DFT results

Formula & Symmetry & Case & Theory & Result & experimental value \\
\hline
Sc3Al2GaN6 & R3 & - & PET-OMAD-S (machine-learned potential) & heat of formation -1.41 eV per atom & - \\
ordered Al$_{0.25}$Ga$_{0.75}$P & P$\bar{4}$3m & -1.2% biaxial strain in the (001) plane & PBEsol & calculated E$_g$^dir 1.402 eV & - \\
YZn$_2$ & Fd$\bar{3}$m & - & LDA & volume per atom 17.1 Å³ per atom & - \\
HfO$_6$Pb$_2$Zr & Pmm2 & on the lattice of Pb2HfTiO6 & PBEsol & calculated E$_g$^dir 2.673 eV & - \\
CGePbTe & - & 2D slab, -2% biaxial strain in its plane & SevenNet-0 (machine-learned potential) & ΔE vs. the undeformed cell 10.21 meV per atom; avg. in-plane σ$_{2D}$ (tension > 0) -3.462 N/m & - \\
ordered In$_{0.5}$Ga$_{0.5}$P & P3m1 & - & PBEsol & conduction-band effective mass 0.06 m_e & In0.5Ga0.5P (alloy, F-43m): electron mass = 0.092 m_e (film, optically detected cyclotron resonance) \\
Ag2TaNbO6 & R3 & - & SevenNet-0 (machine-learned potential) & polycrystalline shear modulus in the Voigt-Reuss-Hill approximation 19.30 GPa; polycrystalline Young's modulus (Hill) 55.05 GPa; C11 176.3 GPa; C12 112.7 GPa; C13 91.05 GPa; C33 174.7 GPa & - \\
NbO$_6$Zr$_2$ & Immm & -2.4% biaxial strain in the (001) plane, other dimensions held & PET-MAD-S 1.6 (machine-learned potential) & ΔE vs. the undeformed cell 25.38 meV per atom; mean in-plane stress σ$_∥$ (positive = tensile) -16.59 GPa & - \\
AlNi$_2$Si & P4/mmm & on the lattice of Ni2GaAl & LDA (VWN) & average DOS within approximately ±0.2 eV of the Fermi level 0.293 states/eV per atom; average Fermi velocity 7.710 10⁵ m/s; max. atomic spin moment m$_s$ 0.000 Bohr magnetons & - \\
IrNbPtTa$_5$ & Pmm2 & - & PET-OMat-S (machine-learned potential) & bulk modulus B 216 GPa & - \\
wurtzite-stannite Cu$_2$MgS$_4$Si & - & - & PET-OMat-S (machine-learned potential) & polycrystalline shear modulus in the Voigt-Reuss-Hill approximation 29.72 GPa; polycrystalline Young's modulus (Hill) 78.69 GPa; Poisson's ratio from the Hill-averaged bulk and shear moduli 0.324; polycrystalline longitudinal elastic wave velocity v$_l$ 5.819 km/s; aggregate shear-wave velocity V$_S$ 2.971 km/s; Debye temperature derived from elastic moduli 371.6 K & - \\
LiMnTiO4 & C2/c & - & PBE+U & lattice parameter along the a axis 8.287 Å; cell parameter along the b axis 8.307 Å; lattice parameter c 6.011 Å; angle β between the conventional lattice vectors a and c 132.4 ° & - \\
Nb5MoN6 & P-6m2 & +1.6% biaxial strain in the (0001) plane, other dimensions held & PBEsol & mean NN distance 2.222 Å; min. N–1NN distance 2.198 Å; maximum distance from N to its first-shell neighbors 2.238 Å & - \\
CoFe & Pm$\bar{3}$m & -2% uniaxial strain along [111] & rSCAN & magnetization M 2.40 μ_B/atom & unstrained CoFe (CsCl type (B2), Pm-3m): saturation moment per atom = 2.35 μB (atomically ordered) \\
Ca$_2$InSe$_5$Y & Cmc2$_1$ & - & MACE-MPA-0 (machine-learned potential) & heat of formation -1.52 eV per atom & - \\
InScSe$_3$ & P6$_3$/mmc & - & PBEsol & calculated E$_g$^dir 0.215 eV & - \\